Computed values

| crystal | space group | system | expt. | theory | result |
|---|---|---|---|---|---|
| hexagonal WSi2 | - | +2.4% biaxial strain in the (0001) plane | unstrained WSi2 (I4/mmm): volume 13.48 Å³/atom (diffraction) | PW91 | volume per atom 14 Å^3/atom |
| BeZnS2 | P3m1 | -1.5% biaxial strain in the (0001) plane | - | DFT (PBE) | lattice parameter a 3.585 Å; lattice parameter c 6.070 Å; ρ_calc 3.404 g/cm^3; avg. NN distance r_NN 2.165 Å; shortest Zn nearest-neighbour distance 2.287 Å; distance from Zn to its farthest first-shell neighbor 2.331 Å |
| rhombohedral ordered Sn0.125Si0.875C | R3m | +3% biaxial strain in the (0001) plane, other dimensions held | - | DFT (PBE) | avg. NN distance r_NN 1.919 Å; shortest Si nearest-neighbour distance 1.864 Å; distance from Si to its farthest first-shell neighbor 1.977 Å |
| orthorhombic AlB3N4 | Pmm2 | at 3 GPa | - | HSE06@PBE | calculated lowest direct band-gap energy E_dir 4.307 eV |
| cubic CoFe2O4 | Fd-3m | +1.5% biaxial strain in the (001) plane | - | SevenNet-0 (machine-learned potential) | strain energy per atom 2.241 meV atom⁻¹; average in-plane stress (tensile positive) 2.119 GPa |
| EuPd2Ge2 | P4/nmm | -0.75% biaxial strain in the (110) plane | - | DFT (PBE) | magnetization M 1.4 μB/atom |
| hexagonal Ca5ZnO6 | P-6m2 | - | - | optB88-vdW | reciprocal of the direction-averaged inverse hole effective mass 3.933 m_0 |
| trigonal TiSn2S4Se2 | P3m1 | +6.75% shear strain between [1-100] and [0001] | - | HSE03 | calculated electronic band gap 0.7 eV |